Computed values

Within HSE06@PBE, a 2D slab of Ga₂In₂SSe₃ (in-plane strain: +4.8%, biaxial) is found to have a calculated minimum direct energy gap of 1.570 eV.

Within GW (G0W0 from LDA), cubic perovskite calcium hafnate (P = 6 GPa) is found to have a calculated minimum direct energy gap of 6.135 eV.

AlGaO₃ (R32) was studied in PBE0, where its calculated minimum direct energy gap equals 6.430 eV. In the lab, AlGaO3 (alloy, R-3c) shows a band gap of 6.45 eV (film, XPS energy-loss onset).

Within HSE06 hybrid DFT, ZrCe₃O₈ (C2/m) (P = 5 GPa) is found to have a calculated minimum direct energy gap of 3.825 eV.

LiNbO3-type manganese metastannate was studied in r2SCAN meta-GGA, where its calculated minimum direct energy gap equals 0.433 eV.

Within PBE+D3(BJ), MoSnS₄ (P-6m2) ([0001] axis strained by +4.5%, remaining dimensions unchanged) (remark: doubtful: the gap is so narrow that the bands may be crossed or inverted) is found to have a calculated minimum direct energy gap of 1.167 eV.

W₂S₃Se (P3m1) was studied in HSE06@PBE, where its calculated minimum direct energy gap equals 2.011 eV.

Within HSE06@PBE, PtLi₈O₆ (R-3) (P = 10 GPa) is found to have a calculated minimum direct energy gap of 4.219 eV.

Al₂InNP₂ (P3m1) (keeping the GaAl₂NP₂ lattice) was studied in PBE0 (remark: doubtful: the run may have ended in a false, metastable or unconverged electronic or spin state), where its calculated minimum direct energy gap equals 0.364 eV.

Within r2SCAN meta-GGA, HfSiC2 (P63mc) is found to have a calculated minimum direct energy gap of 1.393 eV.

Within HSE06@PBE, cubic barium zirconate (starting from the Amm2 structure) is found to have a calculated minimum direct energy gap of 5.304 eV. Experimentally, it has a smallest direct gap of 4.89 eV (cubic perovskite, UV-visible transmittance).

HZO (P2₁/c) was studied in WC, where its calculated minimum direct energy gap equals 3.579 eV.

Within HSE06@PBE, ZnMgO₂ (P3m1) is found to have a calculated minimum direct energy gap of 3.468 eV. When ZnMgO2 (alloy, P63mc) is measured, the band gap is 4.5 eV (film).

Within PBE0@PBE, a 2D slab of GeBi₂Te₄ (uniaxial strain εxx = +1%, x ∥ shortest lattice vector) is found to have a calculated minimum direct energy gap of 1.465 eV.

Within r2SCAN+SOC, orthorhombic lanthanum dititanate (Cmc2₁) (sheared by +2.4% between the [010] and [100] axes) is found to have a calculated minimum direct energy gap of 3.383 eV. When La2Ti2O7 (P21) is measured, the optical gap is 4.05 eV (from a Tauc plot, at an unstated temperature, by diffuse reflectance, on a powder).

Within HSE06@PBE, a 2D slab of WSeTe is found to have a calculated minimum direct energy gap of 1.719 eV.

Within PBE0@PBE, LiYS₂O₈ (Amm2) (P = 5 GPa) is found to have a calculated minimum direct energy gap of 8.366 eV.

zincblende zinc selenide (P = 3 GPa) was studied in GLLB-SC, where its calculated minimum direct energy gap equals 2.327 eV. In experiments on ZnSe (F-43m) at ambient pressure, the band gap is 2.8 eV (0 K).

A 2D slab of Sn₂SSe was studied in HSE06@PBE, where its calculated minimum direct energy gap equals 1.389 eV.

Ga7AlP3As5 (Pm) was studied in HSE06@PBE, where its calculated minimum direct energy gap equals 1.831 eV.

Within HSE06@PBE, Hf₂CaBaO₆ (P4/mmm) is found to have a calculated minimum direct energy gap of 5.462 eV.

VTa₃O₁₀ (Pm) (under biaxial strain of +1.5% in the (100) plane, other dimensions fixed) was studied in r2SCANh, where its calculated minimum direct energy gap equals 2.631 eV.

ThGeO4 (I41/amd) (-2% uniaxial strain along [100]) was studied in HSE06 hybrid DFT, where its calculated minimum direct energy gap equals 5.929 eV.

Sb₂Se₂Te (R3m) was studied in LAK, where its calculated minimum direct energy gap equals 0.404 eV.